Calculated properties

[r²SCAN] In2GaSb3 [C2/m], C2/m order (remark: doubtful: the k-mesh, or the interpolation on it, may be too coarse): lattice constant a = 7.251 Å, lattice constant b = 12.57 Å, lattice constant c = 7.421 Å
[r2SCAN+D3(BJ)] NO2 [P2_1/c]: lattice constant a = 5.830 Å, lattice constant b = 4.559 Å, lattice constant c = 6.335 Å, density = 2.082 g/cm³, mean distance to the nearest neighbour = 1.196 Å, β of the conventional cell = 119.4 ° [experiment: a = 5.917, b = 4.758 Å (diffraction, on the paper's own axes); NO2 (solid, Im-3): density 1.979 g/cm³ (78 K)]
[r²SCAN] BaCdPt [P4/nmm], -1.2% biaxial strain in the (001) plane: lattice constant a = 4.471 Å, lattice constant c = 8.146 Å, density = 9.072 g/cm³, mean distance to the nearest neighbour = 3.019 Å, shortest distance from Pt to its first shell of neighbours = 2.871 Å, longest distance from Pt to its first shell of neighbours = 2.871 Å
[HSE] Bi2O2S [Pnnm]: lattice constant a = 3.903 Å, lattice constant b = 11.92 Å, lattice constant c = 3.833 Å, density = 8.975 g/cm³, mean distance to the nearest neighbour = 2.360 Å, shortest distance from S to its first shell of neighbours = 2.993 Å [experiment: a = 3.874 Å (X-ray diffraction, on the paper's own axes)]
[r²SCAN] MoMn2B4 [Immm]: lattice constant a = 3.007 Å, lattice constant b = 3.087 Å, lattice constant c = 12.90 Å, density = 6.908 g/cm³, mean distance to the nearest neighbour = 1.968 Å
[GGA-PBEsol] UFe4Si4 [I4/m], +2.4% biaxial strain in the (001) plane (remark: not the ground state): lattice constant a = 7.744 Å, lattice constant c = 4.055 Å, density = 7.836 g/cm³, mean distance to the nearest neighbour = 2.346 Å, longest distance from U to its first shell of neighbours = 3.191 Å
[r²SCAN] GeSb2Se2Te2 [R-3m]: lattice constant a = 4.155 Å, lattice constant c = 37.70 Å, density = 6.446 g/cm³, mean distance to the nearest neighbour = 2.893 Å, shortest distance from Se to its first shell of neighbours = 2.881 Å, longest distance from Se to its first shell of neighbours = 3.183 Å
[r²SCAN] Sr2Cu2O5 [Pbam], -3% uniaxial strain along [001]: lattice constant a = 5.532 Å, lattice constant b = 11.02 Å, lattice constant c = 3.592 Å, density = 5.797 g/cm³, mean distance to the nearest neighbour = 2.015 Å, shortest distance from O to its first shell of neighbours = 1.841 Å [experiment: Sr2Cu2O5 (Pbam): a = 5.424, b = 10.837, c = 3.731 Å (powder X-ray diffraction, on the paper's own axes)]